{"formula": "AlAs", "sg": "P42/mnm", "xc": "an optimally tuned hybrid (PBE-based)", "short-range HFX fraction α_SR (tuned) [%]": 30.8, "spread of the Wannier function used for tuning [Å²]": 2.93}
{"formula": "HP1-SiS2", "xc": "r2SCAN meta-GGA", "atomic volume [Å³/atom]": 24.4, "experiment": "SiS2 (I-42d): volume = 21.34 Å³/atom (diffraction)"}
{"formula": "VIn2O5", "sg": "Pna21", "xc": "r²SCAN+U", "ΔH_f [eV per atom]": -2.14}
{"formula": "MgRbSb", "sg": "P4/nmm", "xc": "HSE06 hybrid DFT", "calculated band gap [eV]": 1.64}